Computed values

Task: estimate the hybrid DFT (HSE06) result for Cu$_2$In$_2$TeS$_3$ (space group C2).
Answer: theoretical least direct gap 1.16 eV, theoretical band gap with spin-orbit coupling 1.10 eV, density 5.11 g/cm³ and energy above competing phases 29 meV/atom

Task: estimate the hybrid DFT (HSE06) result for KNaO (space group P4/nmm).
Answer: theoretical least direct gap 4.06 eV

Q: What does PBE0 give for SrCrHf$_7$O$_{16}$ (space group P1)?
A: The theoretical least direct gap is 5.15 eV, the density is 8.75 g/cm³ and the energy above competing phases is 55 meV/atom.

Q: What does hybrid DFT (HSE06) give for Tl$_2$Cu$_2$Hf$_3$Se$_8$ (space group C2/m)?
A: The theoretical least direct gap is 1.38 eV and the theoretical band gap with spin-orbit coupling is 1.22 eV.

Task: estimate the hybrid DFT (HSE06) result for Ge$_2$S (space group Cmcm).
Answer: theoretical least direct gap 0.40 eV

Task: estimate the hybrid DFT (HSE06) result for ilmenite zinc metastannate.
Answer: theoretical least direct gap 3.50 eV, density 6.75 g/cm³ and energy above competing phases 60 meV/atom
When ZnSnO3 (R-3) is measured, the optical gap is 3.7 eV (at an unstated temperature, by optical absorption).

Q: What does hybrid DFT (HSE06) give for BiTiO$_3$Br (space group C2/m)?
A: The theoretical least direct gap is 3.64 eV, the density is 5.91 g/cm³ and the energy above competing phases is 27 meV/atom.

Q: What does hybrid DFT (HSE06) give for Ga$_2$SiTe (space group I$\bar{4}$2d)?
A: The theoretical least direct gap is 1.59 eV, the density is 4.71 g/cm³ and the energy above competing phases is 28 meV/atom.

Task: estimate the hybrid DFT (HSE06) result for MgCr2O4 (space group Fd-3m).
Answer: theoretical least direct gap 4.77 eV
Experimentally, MgCr2O4 (Fd-3m) has an optical gap of 1.95 eV (nanostructure, diffuse reflectance).

Task: estimate the hybrid DFT (HSE06) result for ZnMoO4 (space group P-1).
Answer: theoretical least direct gap 5.17 eV and theoretical band gap with spin-orbit coupling 5.10 eV
As measured, it has an optical gap of 3.96 eV (roughly, as the cut-off of a 2 mm thickness, at an unstated temperature, by optical transmission, on a single crystal).

Task: estimate the hybrid DFT (HSE06) result for TmBi$_2$O$_4$I (space group P4/mmm) (remark: 4f levels left out).
Answer: theoretical least direct gap 2.83 eV

Q: What does hybrid DFT (HSE06) give for Ba5BiIr4O18 (space group P1, #1)?
A: The theoretical least direct gap is 1.82 eV.

Q: What does hybrid DFT (HSE06) give for alpha-NaVO3 (space group C2/c)?
A: The theoretical least direct gap is 4.88 eV.
As measured, it has a band gap of 3.1 eV (powder, 295 K, diffuse reflectance).

Task: estimate the hybrid DFT (HSE06) result for lithium vanadyl silicate (space group P4/nmm).
Answer: theoretical least direct gap 4.06 eV

Q: What does hybrid DFT (HSE06) give for V2O2(OH)3 (space group Cm)?
A: The theoretical least direct gap is 2.41 eV.

Q: What does hybrid DFT (HSE06) give for strontium indate (space group Pnma)?
A: The theoretical least direct gap is 3.52 eV.
Measurements on it find a band gap of 3.6 eV (tunnel structure).